Computed values

1. Ba1 Ca1 F7 Ga1 in P2/c, monoclinic: DFT-r2SCAN bulk elastic modulus 66 GPa
2. Pd2S3 in Pmmn: DFT-HSE06 theoretical bandgap 1.04 eV
3. Y12Ni6Te in Im-3, (110) surface: DFT-r2SCAN (remark: on (110), C next to Y, H to Ni and Y) r2SCAN E_act for CH4_ads dissociation 0.76 eV, r2SCAN activation energy for CH4 dissociation from the gas phase 0.568 eV, energy of dissociatively adsorbed CH4 with adjacent fragments, using the r²SCAN functional -1.33 eV, r2SCAN TS energy for CH4 dissociation relative to the gas-phase molecule and clean surface 0.57 eV
4. Ge1 N1 Nb3 in Cmcm, orthorhombic: DFT-r2SCAN bulk elastic modulus 225 GPa
5. (110) O1 Sc1 Ti1 surface in P4/nmm, tetragonal: r2SCAN+rVV10 WF 3.05 eV
6. (312) In1 Nb6 Ta1 surface in Pm-3, cubic: DFT-r2SCAN WF 3.86 eV
7. Al10 Mg1 O16 in R3m, rhombohedral: DFT-r2SCAN r2SCAN electronic dielectric constant 2.96
8. alpha-NaFeO2-type SrHfN2 in R-3m, rhombohedral: r2SCAN+rVV10 total magnetic moment per atom 0.00 Bohr magnetons per atom
9. Mg1 Ni4 O6 in Cmcm, orthorhombic: DFT-r2SCAN total magnetic moment per atom 0.00 Bohr magnetons per atom
10. Al10 La1 Pd2 in Fmmm, orthorhombic, interstitial zinc (Zn_i): DFT-r2SCAN change in total magnetic moment of the cell on adding one Zn atom 0.00 μB
11. Al32 H1 in P-43m, cubic, NSP calculation: DFT-r2SCAN V/N 15.6 Å^3/atom
12. tetragonal ZrO2: DFT-HSE06 V/N 11.2 Å^3/atom; vs experiment: volume 11.13 Å³/atom (diffraction)